Calculated properties

When Al₂SnSe [No. 122] (+3% biaxial strain in the (110) plane) is calculated with r2SCAN+D3(BJ)-ATM (remark: doubtful), the εs is 14.8.
In the lab, unstrained NiGe (Pnma) shows a volume of 13.40 Å³/atom (diffraction). When orthorhombic NiGe (-2% biaxial strain in the (001) plane) is calculated with r2SCAN, the average volume per atom is 13.1 Å³ per atom.
We ran PBEsol on V5Mo3 [Pmm2] (on the lattice of Ti5Mo3) and found that its electron-phonon coupling constant λ is 0.759 and its conduction-electron mean free path at room temperature is 3.092 nm.
We ran PBEsol on RuRh₂Ga₃ [No. 123] and found that its lowest q = 0 optical phonon frequency ν_opt (minus sign if imaginary) is 83.12 1/cm.
When Pt₆SnSb [No. 225] is calculated with PBEsol, the νH is 0.394, the aggregate compressional wave velocity VP is 4.009 km s⁻¹, the vt (polycrystal) is 1.674 km s⁻¹ and the elastic-constant Debye temperature TD is 222.7 K.
We ran SevenNet-0 (machine-learned potential) on NaBaAgPbSe₄ [No. 82] and found that its average volume per atom is 30.7 Å³ per atom.
When ZnIn₃PTeSe₃ [No. 1] is calculated with PBEsol, the formation energy per atom is -0.43 eV per atom.
We ran HSE12 on YPd₂Al [No. 194] (at 9 GPa) and found that its average volume per atom is 17.5 Å³ per atom.
When MgSnPAs [I212121] is calculated with PBEsol, the average volume per atom is 26.1 Å³ per atom.
When BaZnGe [P63/mmc] (+2.4% biaxial strain in the (0001) plane) is calculated with r2SCAN+SOC, the electronic density of states near the Fermi level (within about 0.2 eV) is 0.129 states/eV per atom.
When MgZnSSe [R3m] is calculated with r2SCAN, the average volume per atom is 22.7 Å³ per atom.
When RbBC [No. 194] is calculated with vdW-DF3-opt1, the average volume per atom is 12.6 Å³ per atom.